First-principles data

Task: estimate the r²SCAN result for sillenite-type Bi12GeO20.
Answer: V/N 16 Å³ per atom
As measured, it has a volume of 15.82 Å³/atom (diffraction).

Q: What does r2SCAN+rVV10 give for potassium hexaiodotellurate(IV) in P2_1/c, no. 14?
A: The V/N is 41 Å³ per atom.

Q: What does r2SCANh give for quadruple perovskite Sn4Cu3SrO12?
A: The V/N is 11 Å³ per atom.

Task: estimate the r²SCAN result for CoCaBaN2 in P4/nmm, no. 129.
Answer: V/N 19 Å³ per atom

Q: What does r²SCAN give for Ir6Mg2B in Fm-3m, no. 225?
A: The V/N is 14 Å³ per atom.

Task: estimate the r2SCAN+rVV10 result for ZnSiAsP in I2_12_12_1, no. 24.
Answer: V/N 20 Å³ per atom

Q: What does r²SCAN give for Sn2Fe2Sr2N in C2/m, no. 12?
A: The V/N is 22 Å³ per atom.

Task: estimate the HSE06+D3 result for CdBa2As2 in Cmc2_1, no. 36.
Answer: V/N 31 Å³ per atom
When it is measured, the volume is 32.18 Å³/atom (150 K, diffraction).

Q: What does r²SCAN give for Pt6MnZr in P4/mmm, no. 123?
A: The V/N is 16 Å³ per atom.

Q: What does r2SCAN+rVV10 give for RbAuTe in P63/mmc?
A: The V/N is 33 Å³ per atom.
In the lab, it shows a volume of 32.81 Å³/atom (diffraction).

Task: estimate the r²SCAN result for MgCu2-type Ru2Th (without spin polarization).
Answer: V/N 19 Å³ per atom
Experimentally, Ru2Th (Fd-3m) has a volume of 18.67 Å³/atom (diffraction).

Q: What does r2SCAN+rVV10 give for NbNaS6 in Cc, no. 9?
A: The V/N is 21 Å³ per atom.

Task: estimate the r²SCAN result for InZnAgTe3 in C222, no. 21.
Answer: V/N 32 Å³ per atom

Task: estimate the r²SCAN result for FeScP in Pnma, no. 62.
Answer: V/N 14 Å³ per atom

Task: estimate the r²SCAN result for Ga2V3C in P4_132, no. 213.
Answer: V/N 12 Å³ per atom

Task: estimate the r²SCAN result for NaSbTeO6 in Imma, no. 74.
Answer: V/N 15 Å³ per atom

Task: estimate the r2SCAN+rVV10 result for Mg5O6H2 in R-3m, no. 166.
Answer: V/N 9 Å³ per atom

Task: estimate the r²SCAN result for CuAu-ordered Ga2SbAs in P-4m2.
Answer: V/N 26 Å³ per atom

Task: estimate the r²SCAN result for NiK2H5 in P4/mmm, no. 123.
Answer: V/N 15 Å³ per atom

Task: estimate the r²SCAN result for α-calcium orthosilicate in P-3m1, no. 164.
Answer: V/N 14 Å³ per atom
As measured, Ca2SiO4 (P21/c) has a volume of 12.33 Å³/atom (diffraction).

Q: What does r²SCAN give for Fe3Co5 in Cmmm?
A: The V/N is 11 Å³ per atom.

Q: What does r²SCAN give for Ir2SrSi2 in I4/mmm, no. 139 (without spin polarization)?
A: The V/N is 18 Å³ per atom.

Q: What does r²SCAN give for Sn4Pd15Y in P4/mmm, no. 123?
A: The V/N is 16 Å³ per atom.

Task: estimate the r2SCAN+U result for MnBa2F6 in P-3m1, no. 164.
Answer: V/N 15 Å³ per atom